Computed values

| Compound | Symmetry | experimental value | Method | Remark | Result |
|---|---|---|---|---|---|
| α-MnSO4 | - | ordered moment = 4.8 μB (for Mn, 4.2 K, neutron powder diffraction) | PBE | - | largest atomic moment 4.11 μB; magnetisation 0.00 T; lead of parallel spins over the best other order -19 meV per magnetic atom |
| K2AgCuF6 | P4/mbm | - | r²SCAN | the magnetic order is undecided | largest atomic moment 0.90 μB; magnetisation 0.00 T; size of the spin polarisation at Fermi level 0.0 %; lead of parallel spins over the best other order -2 meV per magnetic atom |
| CsFeNbO4 | I-4 | - | PBE | - | largest atomic moment 3.11 μB; magnetisation 0.29 T; size of the spin polarisation at Fermi level 100 %; lead of parallel spins over the best other order 34 meV per magnetic atom |
| Cu2CrF9 | C2/c | - | r2SCAN+U | - | largest atomic moment 2.18 μB; magnetisation 0.00 T; lead of parallel spins over the best other order -144 meV per magnetic atom |
| NaCoMn2O6 | Cm | - | PBE | - | largest atomic moment 2.44 μB; magnetisation 0.43 T; size of the spin polarisation at Fermi level 100 %; lead of parallel spins over the best other order -86.3 meV per magnetic atom |
| Fe2WO6 | I4122 | - | PBE | - | largest atomic moment 3.04 μB; magnetisation 0.00 T; lead of parallel spins over the best other order -477 meV per magnetic atom |
| Li2CoS2 | I212121 | - | PBEsol | - | largest atomic moment 1.67 μB; magnetisation 0.00 T; lead of parallel spins over the best other order -125 meV per magnetic atom |
| Mn2CoGa | Ama2 | Mn2CoGa (F-43m): saturation moment per atom = 0.5125 μB (polycrystal, 5 K, SQUID VSM magnetisation) | r²SCAN | - | largest atomic moment 3.50 μB; magnetisation 0.00 T; size of the spin polarisation at Fermi level 0.0 %; lead of parallel spins over the best other order -36 meV per magnetic atom |
| MnSeO3 | P21/c | MnSeO3 (perovskite, Pnma): ordered moment = 4.64 μB (for Mn, 2.6 K, neutron powder diffraction) | r2SCAN+U | - | largest atomic moment 4.19 μB; magnetisation 0.00 T; lead of parallel spins over the best other order -9 meV per magnetic atom |
| Hf2VCo5B2 | P4/mbm | - | r²SCAN | - | largest atomic moment 0.90 μB; magnetisation 0.35 T; size of the spin polarisation at Fermi level 72 %; lead of parallel spins over the best other order 13.4 meV per magnetic atom |
| FePdPt | Imm2 | - | r²SCAN | - | largest atomic moment 3.40 μB; magnetisation 1.05 T; size of the spin polarisation at Fermi level 49 %; lead of parallel spins over the best other order 83 meV per magnetic atom |
| NiPd6Tl | P4/mmm | - | r²SCAN | - | largest atomic moment 1.10 μB; magnetisation 0.00 T; size of the spin polarisation at Fermi level 0.0 %; lead of parallel spins over the best other order 0.0 meV per magnetic atom |
| CaCoN | P42/mmc | - | PBE | - | largest atomic moment 1.00 μB; magnetisation 0.00 T; size of the spin polarisation at Fermi level 0.0 %; lead of parallel spins over the best other order -73 meV per magnetic atom |
| Rb2CrCl4 | P21/c | Rb2CrCl4 (K2NiF4 type, I4/mmm): ordered moment = 3.8 μB (for Cr, 4.3 K, neutron scattering); Rb2CrCl4 (phase not stated): saturation magnetisation = 0.227 T | r2SCAN+rVV10 | - | largest atomic moment 3.41 μB; magnetisation 0.00 T; lead of parallel spins over the best other order -2 meV per magnetic atom |
| Co3Ti2Br12 | Cm | - | r2SCAN+U+rVV10 | the magnetic order is undecided | largest atomic moment 2.67 μB; magnetisation 0.28 T; lead of parallel spins over the best other order 0.0 meV per magnetic atom |
| MnPtBe | P4/nmm | - | r²SCAN | - | largest atomic moment 4.02 μB; magnetisation 0.00 T; size of the spin polarisation at Fermi level 0.0 %; lead of parallel spins over the best other order -57 meV per magnetic atom |
| MnPdSn | F-43m | - | r²SCAN | - | largest atomic moment 4.14 μB; magnetisation 0.79 T; size of the spin polarisation at Fermi level 28 %; lead of parallel spins over the best other order 57.3 meV per magnetic atom |
| NpCoSi | Pnma | - | r²SCAN | the magnetic order is undecided | largest atomic moment 3.38 μB; magnetisation 0.69 T; size of the spin polarisation at Fermi level 6 %; lead of parallel spins over the best other order 1 meV per magnetic atom |
| Co2SiSe4 | Pban | - | r2SCAN+rVV10 | - | largest atomic moment 2.16 μB; magnetisation 0.00 T; lead of parallel spins over the best other order -151.7 meV per magnetic atom |
| K3Ni4O8 | R-3m | - | r2SCAN+rVV10 | the magnetic order is undecided | largest atomic moment 1.07 μB; magnetisation 0.20 T; size of the spin polarisation at Fermi level 100 %; lead of parallel spins over the best other order 4 meV per magnetic atom |
| BaFe2S3 | Amm2 | BaFe2S3 (orthorhombic Cmcm spin ladder): ordered moment = 1.29 μB (for Fe, neutron diffraction) | r2SCAN+rVV10 | - | largest atomic moment 3.08 μB; magnetisation 0.00 T; lead of parallel spins over the best other order -205 meV per magnetic atom |
| K3CeF6 | P21/c | - | r2SCAN+U | the magnetic order is undecided | largest atomic moment 0.93 μB; magnetisation 0.06 T; lead of parallel spins over the best other order 0.0 meV per magnetic atom |
| Rb3Cu4F12 | I4mm | - | r²SCAN | the magnetic order is undecided | largest atomic moment 1.06 μB; magnetisation 0.22 T; size of the spin polarisation at Fermi level 100 %; lead of parallel spins over the best other order 0.0 meV per magnetic atom |
| CsNiCrCl6 | F-43m | - | PBE | - | largest atomic moment 2.83 μB; magnetisation 0.25 T; lead of parallel spins over the best other order 39 meV per magnetic atom |